Ga4TeS3 (Cm), sheet, 2 layers
functional: HSE06+D3
theoretical smallest direct gap: 1.979 eV

BaIrSbO$_{6}$ (P312), (11$\bar{2}$0) surface plane, 5.3 Å film
functional: GAM
theoretical smallest direct gap: 0.840 eV

Cs$_{2}$HfCl$_{4}$Br$_{2}$ (C2/m), (0 0 1) surface plane, 12.2 Å film
functional: PBEsol
theoretical smallest direct gap: 3.757 eV

RuAsSe (P2$_{1}$/c), (1 1 0) surface plane, 8.2 Å film
functional: HSE06
theoretical smallest direct gap: 0.851 eV

MgSnGe$_{2}$O$_{6}$ (C2/c), (0 0 1) surface plane, 10.7 Å film
functional: HSE06
theoretical smallest direct gap: 3.933 eV

RbSbTe$_{2}$ (R3m), (11$\bar{2}$0) surface plane, 4.4 Å film
functional: r²SCAN
theoretical smallest direct gap: 1.889 eV

ordered Hg$_{0.75}$Zn$_{0.25}$Te (I$\bar{4}$2m), (1 0 0) surface plane, 12.8 Å film
functional: PBEsol
theoretical smallest direct gap: 0.982 eV

KCaClBr2 (Cmcm), (110) surface, 12.1 Å film
functional: r²SCAN
theoretical smallest direct gap: 4.805 eV

MgY$_{2}$Te$_{4}$ (C2/m), (1 1 0) surface plane, 12.2 Å film
functional: optB86b-vdW
theoretical smallest direct gap: 1.454 eV

CdSnZnO$_{3}$ (P2$_{1}$/m)
functional: HSE06
theoretical smallest direct gap: 2.586 eV

WSSe (Pm), freestanding sheet, 4 layers
functional: rev-vdW-DF2
theoretical smallest direct gap: 1.422 eV
experimental value: WSSe (alloy, P63/mmc): optical gap = 1.77 eV (1 layer, micro-photoluminescence peak)

GaP (P4$_{2}$/mnm), (0 0 1) surface plane, 7.7 Å film
functional: HSE06
theoretical smallest direct gap: 2.373 eV
experimental value: bulk GaP (F-43m): smallest direct gap = 2.8 eV